Simulation summary

1. yttrium disilicide [I4/mmm, no. 139]: HSE06 hybrid DFT (remark: without LO-TO splitting) highest zone-center phonon frequency 524 cm⁻¹
2. Ca3STe2 [I4/mmm, no. 139]: r2SCAN meta-GGA (remark: without LO-TO splitting) highest zone-center phonon frequency 251 cm⁻¹
3. Ag3In2GaO6 [C2/m, no. 12]: r2SCAN meta-GGA (remark: without LO-TO splitting) highest zone-center phonon frequency 632 cm⁻¹
4. Ta2Nb2AsP3 [Pmm2, no. 25]: GGA-PBEsol (remark: without LO-TO splitting) highest zone-center phonon frequency 394 cm⁻¹
5. MoTaC2 [P3m1]: GGA-PBEsol (remark: without LO-TO splitting) highest zone-center phonon frequency 697 cm⁻¹
6. Ta2CrMn2V [C2/m, no. 12]: r2SCAN meta-GGA (remark: doubtful; without LO-TO splitting) highest zone-center phonon frequency 391 cm⁻¹
7. AuNCO [P21/m, no. 11]: rev-vdW-DF2 (remark: without LO-TO splitting) highest zone-center phonon frequency 2253 cm⁻¹
8. diindium trioxide [P31c, no. 159]: PET-OMat-S+D3(BJ) (machine-learned potential) (remark: without LO-TO splitting) highest zone-center phonon frequency 623 cm⁻¹ [experimental value: In2O3 (cubic bixbyite, Ia-3): highest zone-centre phonon 636.2 cm⁻¹ (single crystal, 10 K, Raman spectroscopy)]
9. In3AlSe6 [R3]: SevenNet-0 (machine-learned potential) (remark: without LO-TO splitting) highest zone-center phonon frequency 245 cm⁻¹
10. Tl3TeBr [C2/m, no. 12]: SevenNet-l3i5 (machine-learned potential) (remark: without LO-TO splitting) highest zone-center phonon frequency 96 cm⁻¹
11. Cd2AgZn [Pm, no. 6]: PET-OMAD-S (machine-learned potential) (remark: without LO-TO splitting) highest zone-center phonon frequency 181 cm⁻¹
12. Ag5Sn [P-62m, no. 189]: PET-OMat-S (machine-learned potential) (remark: without LO-TO splitting) highest zone-center phonon frequency 146 cm⁻¹
13. Zr6InGa2N3 [C2/m, no. 12], at the lattice parameters of Zr6AlGa2N3: MACE-MPA-0 (machine-learned potential) (remark: without LO-TO splitting) highest zone-center phonon frequency 426 cm⁻¹
14. Ga4AlN4As [R3m]: r2SCAN meta-GGA (remark: without LO-TO splitting) highest zone-center phonon frequency 662 cm⁻¹
15. GaAl2P2Sb [Imm2, no. 44]: PET-OMAD-S+D3(BJ) (machine-learned potential) (remark: without LO-TO splitting) highest zone-center phonon frequency 428 cm⁻¹
16. Ti3NiRh2 [P4/mmm, no. 123]: GGA-PBEsol (remark: without LO-TO splitting) highest zone-center phonon frequency 265 cm⁻¹